DFT results

orthorhombic calcium niobium oxide CaNb3O6 [Immm, #71] by r2SCAN+rVV10 -> compression modulus 191 GPa
hexagonal sodium tin nitride NaSnN [P6_3mc, #186] by HSE06+D3 -> cell volume per atom 16.4 A^3/atom [expt.: volume 17.44 Å³/atom (220 K, diffraction)]
Ti2NbGa [Cmcm] by r²SCAN -> theoretical band gap Eg 0.00 eV
YGa2 [P6/mmm] by PBEsol -> formation energy per atom -0.72 eV atom⁻¹ [expt.: formation enthalpy -204.3 kJ/mol, or -0.7058 eV/atom (powder, high-temperature direct synthesis calorimetry)]
monoclinic Cd3Te2Se [Cc, #9] by r2SCAN+rVV10 -> density ρ 5.74 g/cm³, energy above the convex hull of competing phases 7 meV/atom, atomisation energy per atom 2.53 eV atom⁻¹
rhombohedral Gd16Bi15PO48 [R3, #146] by r²SCAN -> cell volume per atom 16.0 A^3/atom
cubic yttrium indium oxide Y3InO [Pm-3m, #221] by r2SCAN+rVV10 -> compression modulus 90 GPa
tetragonal MgAl2GeN4 [I-42m, #121] by r²SCAN -> theoretical band gap Eg 3.94 eV
tetragonal intermetallic Fe2Co5Ni5 [P4/mmm, #123] by r²SCAN -> net magnetic moment μ 1.56 Bohr magnetons per atom
BaMg3Ga2 [C2/m], interstitial F by MS2 -> single-atom fluorine binding energy in the host 4.58 eV, effective volume of one added fluorine atom 7.8 Å^3, change in total magnetic moment of the cell on adding one F atom 0.00 μ_B
Th3P4-type Ce3S4, (321) slab by r²SCAN -> surface formation energy 0.76 J/m^2
CoSn8 [P-62m] by r2SCAN+rVV10 -> net magnetic moment μ 0.00 Bohr magnetons per atom
orthorhombic strontium palladium antimonide Sr3Pd2Sb3 [Cmcm, #63] by r²SCAN -> net magnetic moment μ 0.00 Bohr magnetons per atom
hexagonal aluminum titanium vanadium nitride AlTi2V2N3 [P6_3/mmc, #194] by r2SCAN+rVV10 -> net magnetic moment μ 0.00 Bohr magnetons per atom
hexagonal barium manganese ruthenium oxide BaMn2Ru4O11 [P6_3mc, #186] by r²SCAN -> largest atomic magnetic moment 3.49 μ_B, μ_0M_s 0.11 T, abs(P(EF)) 100 %, FM stabilisation energy against the most favourable competing order -57 meV per magnetic atom
rhombohedral gallium niobium oxide GaNbO3 [R-3, #148] by r2SCAN+rVV10 -> E_exfol 17.13 meV Å⁻²
ZrTi4N [C2/c], dilute Nb solute by r²SCAN -> E_sol(Nb) 0.13 eV, enthalpy of solution of Nb at saturation 0.13 eV, Nb impurity relaxation volume Ω_rel -4.5 Å^3
Ba24W7MoO48 [Fm-3m] by HSE06 -> theoretical band gap Eg 3.92 eV
tetragonal K2SrP4O12 [I-4, #82] by HSE06 -> theoretical min. direct gap 7.70 eV
Ni6CuAl [P4/mmm] by r2SCAN+rVV10 -> compression modulus 209 GPa
monoclinic calcium lanthanum tantalum oxide Ca2LaTaO6 [Pc, #7] by r2SCAN+rVV10 -> shear elastic modulus 69 GPa, Young's modulus of elasticity 178 GPa
cubic cobalt cadmium nitride Co3CdN [Pm-3m, #221], (110) slab by r²SCAN -> surface formation energy 1.72 J/m^2
hexagonal Ta3SiC2 [P6_3/mmc, #194], (10-11) slab by r²SCAN -> surface formation energy 2.02 J/m^2
monoclinic strontium zinc titanium oxide Sr7ZnTi12O32 [Cm, #8] by HSE06 -> net magnetic moment μ 0.00 Bohr magnetons per atom
cubic samarium manganese oxide Sm2Mn2O7 [Fd-3m, #227], (211) slab by r²SCAN -> energy of adsorption of NH3 at a metal or metalloid ion site -1.61 eV
orthorhombic intermetallic Y3RhGa3 [Cmcm, #63] by r²SCAN -> cell volume per atom 21.4 A^3/atom
cubic scandium hafnium nitride ScHf3N4 [Pm-3m, #221], Fe(i) by r²SCAN -> effective volume of one added iron atom 15.4 Å^3, change in total magnetic moment of the cell on adding one Fe atom 0.00 μ_B
Ga32P32O [Cm], no spin by r2SCAN+rVV10 -> formation energy per atom -0.53 eV atom⁻¹
orthorhombic tantalum aluminum carbide Ta3AlC [Cmcm, #63], Li(i) by r²SCAN -> single-atom lithium binding energy in the host -3.87 eV, intercalation voltage for one added Li atom -3.87 V, effective volume of one added lithium atom 11.1 Å^3, change in total magnetic moment of the cell on adding one Li atom 0.00 μ_B
CsTi2OTe2 [P4/mmm] by r2SCAN+rVV10 -> largest atomic magnetic moment 0.64 μ_B, μ_0M_s 0.00 T, abs(P(EF)) 0.00 %, FM stabilisation energy against the most favourable competing order -44 meV per magnetic atom
CaHf15O31 [P1], neutral O vacancy, O-rich by r²SCAN -> ΔEf 5.92 eV
orthorhombic copper nickel palladium oxide CuNiPdO4 [Imma, #74] by r²SCAN -> density ρ 6.64 g/cm³, energy above the convex hull of competing phases 16 meV/atom, atomisation energy per atom 4.22 eV atom⁻¹, total density of states (TDOS) at EF 0.24 per eV per atom